{"compound": "Y3GaO6 (yttrium gallium oxide)", "space_group": "#36", "system": "at 10 GPa", "method": "DFT (r2SCAN)", "unit-cell parameter a [Å]": 8.666, "cell length b [Å]": 10.86, "cell parameter along the c axis [Å]": 5.325, "density [g/cc]": 5.734, "mean NN distance [Å]": 2.006, "min. Y–1NN distance [Å]": 2.159, "measured": "Y3GaO6 (Cmc21): a = 8.843, b = 11.098, c = 5.398 Å (powder, 295 K, X-ray diffraction, on the paper's own axes)"}